DFT results

Calculations on ScZrBi2 [P-3m1] with r2SCAN+rVV10 yield a volume per atom of 27 A^3/atom. Calculations on Bi12Hf9Te16 [P-3] with r2SCAN+rVV10 yield a volume per atom of 33 A^3/atom. Calculations on rhombohedral CsLa2Te2F3 [R-3m, no. 166] with r2SCAN yield a volume per atom of 26 A^3/atom. Calculations on rhombohedral BiScTe3 [R3m, no. 160] with r2SCAN yield a volume per atom of 33 A^3/atom. Calculations on orthorhombic Na3Pt4Ga7 [Immm, no. 71] with r2SCAN yield a volume per atom of 18 A^3/atom. Calculations on trigonal HfNb2C2 [P-3m1, no. 164] with r2SCAN yield a volume per atom of 14 A^3/atom. Calculations on NaPd8Se4Br8 [P-4m2] with r2SCAN yield a volume per atom of 26 A^3/atom. With r2SCAN, we obtain for rhombohedral LaSiTe3 [R-3, no. 148] a volume per atom of 38 A^3/atom. With r2SCAN+U, we obtain for cubic VBO4 [P-43n, no. 218] a volume per atom of 17 A^3/atom. Calculations on HfAuGa [P-6m2] with r2SCAN yield a volume per atom of 18 A^3/atom. As measured, LiBiO2 (Ibam) has a volume of 14.51 Å³/atom (diffraction). Calculations on LiBiO2 [Ibam] with HSE06 yield a volume per atom of 15 A^3/atom. With r2SCAN, we obtain for orthorhombic Cu2ThSe3 [Cmcm, no. 63] a volume per atom of 22 A^3/atom. With r2SCAN, we obtain for tetragonal Mo3SiB2 [I-4m2, no. 119] (NM calculation) a volume per atom of 11 A^3/atom. With r2SCAN, we obtain for monoclinic Ni6Cu12O [P21/m, no. 11] a volume per atom of 11 A^3/atom. With PBEsol, we obtain for ScGe2 [Cmcm] a volume per atom of 18 A^3/atom. Calculations on orthorhombic Y2GaHf3N3 [Cmcm, no. 63] with r2SCAN yield a volume per atom of 16 A^3/atom. With r2SCAN, we obtain for tetragonal CuZnPS4 [I-4, no. 82] a volume per atom of 20 A^3/atom. With r2SCAN, we obtain for monoclinic Rb2Ba6CuTa3Nb6O30 [P2/m, no. 10] a volume per atom of 15 A^3/atom. With r2SCAN+U, we obtain for rhombohedral SrLa2O4 [R-3m, no. 166] a volume per atom of 17 A^3/atom. With r2SCAN, we obtain for Li7AlNb2O10 [P-1] a volume per atom of 9 A^3/atom. As measured, NaAlGe (P4/nmm) has a volume of 21.46 Å³/atom (diffraction). With r2SCAN+rVV10, we obtain for tetragonal NaAlGe [P4/nmm, no. 129] a volume per atom of 21 A^3/atom. Calculations on CeY11Co35GaB24 [Cm] with r2SCAN yield a volume per atom of 11 A^3/atom. Experimentally, Cr2WO6 (P42/mnm) has a volume of 10.35 Å³/atom (diffraction). Calculations on orthorhombic Cr2WO6 [Pbcn, no. 60] with r2SCAN+U yield a volume per atom of 10 A^3/atom. With r2SCAN, we obtain for trigonal TiNbHgB3 [P-3m1, no. 164] a volume per atom of 12 A^3/atom.